Computed values

1. CdHgZnS3 (space group P3m1), (11-20) surface, 4.0 Å film: DFT (PBE) calculated Eg (direct) 1.989 eV
2. ordered Sn₀.₅Ge₀.₅Te (space group Cm, no. 8), (010)-oriented surface, 8.6 Å thick film: HSE03 calculated Eg (direct) 0.829 eV
3. BiSbSe₂Te (space group P2/m, no. 10), atomically thin sheet, 2-layer-thick film: HSE06@PBE calculated Eg (direct) 0.926 eV [experiment: bulk BiSbSe2Te (tetradymite solid solution, R-3m): band gap = 0.3 eV (77 K, scanning tunneling spectroscopy)]
4. bismuth phosphide BiP (space group R3m, no. 160), (112̄0)-oriented surface, 12.2 Å thick film: HSE06 hybrid DFT (remark: doubtful) calculated Eg (direct) 0.914 eV
5. alpha-GaN, (101̄0)-oriented surface, 11.2 Å thick film: GLLB-SC calculated Eg (direct) 2.841 eV [experiment: bulk GaN (2H, P63mc): band gap = 3.4 eV]
6. ilmenite NaO₃Sb, (112̄0)-oriented surface, 8.0 Å thick film: HSE06@PBE calculated Eg (direct) 3.715 eV [experiment: bulk NaO3Sb (ilmenite, R-3): band gap = 3.6 eV]
7. ordered Mg₀.₅Zn₀.₅O (space group Pmmn, no. 59): HSE06@PBE calculated Eg (direct) 4.772 eV [experiment: Mg0.5Zn0.5O (alloy, P63mc): band gap = 4.5 eV (film)]
8. beta-OPb: HSE06@PBE calculated Eg (direct) 3.135 eV [experiment: OPb (P4/nmm): smallest direct gap = 2.84 eV (300 K, optical absorption)]
9. O₂Si, thin film exposing the (110) face, ca. 12 Å thick: DFT (PBE) calculated Eg (direct) 3.794 eV
10. scandium aluminum nitride ScAl₂N₃ (space group P3̄m1, no. 164): HSE06 hybrid DFT calculated Eg (direct) 3.824 eV
11. rock-salt PbS, (001)-oriented surface, 5.9 Å thick film: HSE06 hybrid DFT calculated Eg (direct) 2.169 eV [experiment: bulk PbS (rocksalt, Fm-3m): smallest direct gap = 0.41 eV (300 K, direct)]
12. Al₆As₃P₂Sb (space group Cm, no. 8), (010)-oriented surface, 12.1 Å thick film: HSE06@PBE calculated Eg (direct) 2.166 eV
13. ordered Hf₀.₅Ti₀.₅O₂ (space group I4̄m2, no. 119), (100)-oriented surface, 9.7 Å thick film: HSE06 hybrid DFT calculated Eg (direct) 4.139 eV
14. aluminum nitride AlN, thin film exposing the (0001) face, ca. 15 Å thick: DFT (PBE) calculated Eg (direct) 3.272 eV
15. layered perovskite KLaO₄Ti, (100)-oriented surface, 3.8 Å thick film: HSE06 hybrid DFT calculated Eg (direct) 5.117 eV [experiment: bulk KLaO4Ti (P4/nmm): band gap = 4.09 eV (powder)]
16. NNaO₂ (space group Imm2, no. 44), (010)-oriented surface, 5.5 Å thick film: HSE06@PBE calculated Eg (direct) 4.539 eV [experiment: bulk NNaO2 (Imm2): optical gap = 3.14 eV (293 K)]
17. SnCd2Te3 (space group I4/mmm), (100) surface, 4.4 Å film: DFT (PBE) calculated Eg (direct) 1.011 eV
18. tantalum rhenium sulfide TaReS₄ (space group Pm, no. 6): PBE+D3(BJ) calculated Eg (direct) 1.374 eV
19. NaCl-type MgTe, (110)-oriented surface, 4.2 Å thick film: PBEsol+D3(BJ) calculated Eg (direct) 1.544 eV [experiment: bulk MgTe (F-43m): band gap = 3.5 eV (quoted in the Experimental column of Table 1)]
20. HfZrO4 (space group P21/c), (001) surface, 10.7 Å film: r2SCAN meta-GGA calculated Eg (direct) 4.152 eV
21. Cd3Se2S (space group Cmc21), (010) surface, 11.0 Å film: revTPSS calculated Eg (direct) 1.425 eV
22. tetragonal γ-AlLiO₂: HSE06@PBE calculated Eg (direct) 6.428 eV
23. ordered Cd₀.₅Zn₀.₅S (space group P3m1, no. 156): HSE06+D3(BJ) calculated Eg (direct) 2.595 eV
24. B₂NP (space group R3m, no. 160), (112̄0)-oriented surface, 8.7 Å thick film: HSEsol calculated Eg (direct) 1.864 eV